Formula, Space group, Case, Theory, Remark, Calculated E_gap [eV], experimental value
ordered GaP0.5As0.5, Cm, -, GW (G0W0@PBEsol), -, 1.6, "GaP0.5As0.5 (alloy, F-43m): band gap = 2.0 eV (300 K)"
Al4PSb3, P-4m2, +3% shear strain between [001] and [110], GW (G0W0@PBE), -, 1.3, -
ordered Zr0.8Ti0.2N, C2/m, -, PBEsol, -, 0.0, -
SnSi3CGe3, Cm, -, PBEsol, doubtful: the gap is so narrow that the bands may be crossed or inverted, 0.1, -
HfRuN2, P3m1, -, RPBE, -, 0.0, -
La2CoZrO6, Fm-3m, -, HSE06, not the ground state, 0.0, -
Al2Pb, Fm-3m, -, PBE, -, 0.0, -
Mg2SiGeO6, Cm, -, revPBE+D3(BJ), -, 3.6, -